First-principles data

1. SnS2 [Fd-3m], +1% biaxial strain in the (001) plane: SCAN calculated VBM–CBM gap 1.39 eV [experimental value: unstrained SnS2 (2H polytype, hexagonal layered, P-3m1): band gap = 2.25 eV (single crystal, 300 K, FTIR optical absorption)]
2. CdPbSSe [R3m, rhombohedral], lattice parameters set to CdHgSSe values: HSE06 hybrid DFT calculated VBM–CBM gap 1.30 eV
3. Al4ZrC4 [P-3m1], +1.5% shear strain between [11-20] and [0001]: r2SCAN+D3(BJ) calculated VBM–CBM gap 0.00 eV
4. W3AlC2 [P63/mmc, hexagonal], under uniaxial strain of -1.6% in the [0001] direction: DFT-LDA calculated VBM–CBM gap 0.00 eV
5. W2SSe3 [P-6m2], P-6m2 order with 15% unlike pairs: HSE06@PBE calculated VBM–CBM gap 1.14 eV
6. Mg5ZnO6 [C2/m, monoclinic], (001) biaxial strain, ε = -3%: PBEsol+D3 calculated VBM–CBM gap 3.96 eV
7. TaSnSe4 [P-6m2, hexagonal]: r2SCAN+rVV10 calculated VBM–CBM gap 0.00 eV
8. WZrS2Te2 [P-6m2]: HSEsol calculated VBM–CBM gap 0.00 eV
9. CdMgTe2 [P3m1]: PBEsol+D3(BJ) calculated VBM–CBM gap 1.58 eV
10. Ti2Mo3Ni [Cm, monoclinic]: DFT-LDA calculated VBM–CBM gap 0.00 eV
11. ZrNF [P4/nmm]: HSE06 hybrid DFT calculated VBM–CBM gap 3.36 eV
12. ZrSi5N8 [R-3m], on the lattice of GeSi5N8: HSE06 hybrid DFT calculated VBM–CBM gap 2.86 eV